First-principles data

Calculations on chalcopyrite ZGP (+3% uniaxial deformation along [110]) with DFT-HSE06 yield a calculated direct gap Eg,dir of 1.810 eV, a strain energy per atom of 7.264 meV/atom and a tension-positive uniaxial stress of 3.777 GPa. Measurements on unstrained ZnGeP2 (chalcopyrite, I-42d) find a smallest direct gap of 2.37 eV (298 K).
Calculations on ZnIn4P4O (R3m) with DFT-HSE06 yield a calculated direct gap Eg,dir of 0.612 eV.
Calculations on bismuth indate (Pcca) with DFT-HSE06 yield a calculated direct gap Eg,dir of 2.562 eV.
With DFT-PBEsol, we obtain for MnCoPd2Ni8 (P-1) (under biaxial strain of +2.4% in the (001) plane) a volume of 11.7 Å³ per atom.
With DFT-r2SCAN, we obtain for Ca3Cu2Hg2P4 (P-3m1) a lowest zone-centre optic mode frequency (negative when imaginary) of 31.69 cm-1.
Calculations on K4Cd4As2BiSb (I4mm) with AM05 (remark: doubtful: the gap is so narrow that the bands may be crossed or inverted) yield a calculated Eg of 0.10 eV.
Calculations on AlB2-type CrB2 (P6/mmm) (+2% biaxial strain in the (0001) plane, other dimensions held) with DFT-r2SCAN yield an electronic density of states near the Fermi level (within about 0.2 eV) of 0.308 states/eV per atom, an average vF of 4.558 10⁵ m/s, a spin polarization ratio near the Fermi energy of 44.67 % and a maximum local spin moment of 2.151 μ_B. Measurements on unstrained CrB2 (hexagonal C32 (AlB2-type), P6/mmm) find an ordered moment of 0.5 μB (single crystal, for Cr, neutron scattering).
Calculations on MnRuPt6 (Fm-3m) with DFT-r2SCAN (remark: doubtful) yield an electronic density of states near the Fermi level (within about 0.4 eV) of 0.888 states/eV per atom.
Calculations on WMo5Al2 (P-4m2) with DFT-r2SCAN yield an electronic density of states near the Fermi level (within about 0.2 eV) of 0.439 states/eV per atom.
With MACE-MPA-0 (machine-learned potential), we obtain for RuIn3 (P42/mnm) a volume of 22.8 Å³ per atom.
With DFT-r2SCAN, we obtain for Nb4V2Mo3 (P-3m1) (under biaxial strain of +2% in the (0001) plane) a volume of 16.4 Å³ per atom.
Calculations on V4NbCN4 (R3m) with MACE-MPA-0 (machine-learned potential) yield an elastic constant C44 of 103.2 GPa, a Poisson's ratio from the Hill-averaged bulk and shear moduli of 0.351, a longitudinal sound speed in the polycrystalline material of 7.991 km s⁻¹, a speed of sound (shear waves, polycrystal) of 3.830 km s⁻¹ and a Debye temperature derived from elastic moduli of 613.5 K.
With DFT-HSE06, we obtain for Au5In (P2/m) a calculated Eg of 0.00 eV.
Calculations on PtCu5Al4 (P3m1) with DFT-PBEsol yield a volume of 13.5 Å³ per atom.
Calculations on PtIn3 (I4/mmm) with vdW-DF-cx yield an electronic density of states near the Fermi level (within about 0.2 eV) of 0.436 states/eV per atom and an average vF of 8.995 10⁵ m/s.
Calculations on C6Br4S4 (P21/c) with HSE06+D3(BJ) yield a volume of 21.4 Å³ per atom.
Calculations on WTa2Al8 (C2/m) (-3% uniaxial deformation along [001]) with LDA (VWN) yield an electronic density of states near the Fermi level (within about 0.4 eV) of 0.399 states/eV per atom.
With HISS, we obtain for CoGeF4 (C2/c) (under 3 GPa pressure) a net spin moment of 0.50 μ_B/atom.
Calculations on Bi2Se2Te (R3m) (+3% (0001) biaxial strain, out-of-plane dimension fixed) with HSE06+D3 yield an average nearest-neighbor distance ⟨dNN⟩ of 2.992 angstrom, a distance from selenium to the closest atom in its first coordination shell of 2.890 angstrom and a maximum distance from Se to its first-shell neighbors of 3.125 angstrom.
With TASK, we obtain for CaIrO3-type magnesium metasilicate (under 3 GPa pressure) a median photon energy of the optical transitions of 16.62 eV.
With PBEsol+D3(BJ)+SOC, we obtain for C3H12BN (R3m) (at 3 GPa) an average electron effective mass of 1.33 m_0.
With PBEsol+SOC, we obtain for BeMn3Te4 (P-4m2) (remark: not the ground state) a calculated Eg of 0.00 eV.
With WC, we obtain for ZrRuSi (P-62m) (+4.5% uniaxial strain along [11-20], other dimensions held) an electronic density of states near the Fermi level (within about 0.2 eV) of 0.512 states/eV per atom.
Calculations on Ta6W (C2/m) with DFT-r2SCAN yield a lattice parameter along the a axis of 10.42 angstrom, a cell parameter along the b axis of 3.267 angstrom, a c lattice constant of 7.383 angstrom, a volumetric mass density of 16.95 g/cm^3, an average nearest-neighbor distance ⟨dNN⟩ of 2.801 angstrom and a conventional unit-cell parameter β of 98.21 °.